MnFeCoNi (P2/m) | GGA-PBE | magnetic moment 1.39 μB/atom [observed: MnFeCoNi (fcc, Fm-3m): saturation moment per atom 0.19 μB (as-cast, not at 0 K)]
TaTi2RuO8 (Pmmm) | BLYP | magnetic moment 0.09 μB/atom
Ca2FeMoO6 (P21/c) | PBE+U | magnetic moment 0.00 μB/atom [observed: saturation moment per atom 0.37 μB (monoclinic double perovskite, ceramic, SQUID magnetometry)]
CuZnCl₄ (P4̄m2), biaxially strained by -0.75% in the (001) plane | PBE+D3 | magnetic moment 0.17 μB/atom
Mo4GaTe8 (F-43m) | GGA-PBEsol | magnetic moment 0.07 μB/atom
Cu₂FeSnS₄ (I4̄2m), +4.5% uniaxial deformation along [110] | LDA | magnetic moment 0.44 μB/atom
L10 MnGa (P4/mmm), biaxially strained by +1% in the (001) plane | LDA | magnetic moment 1.26 μB/atom
MnHg₂S₃ (I4̄m2), biaxially strained by +1.5% in the (100) plane | GGA-PBEsol | magnetic moment 0.00 μB/atom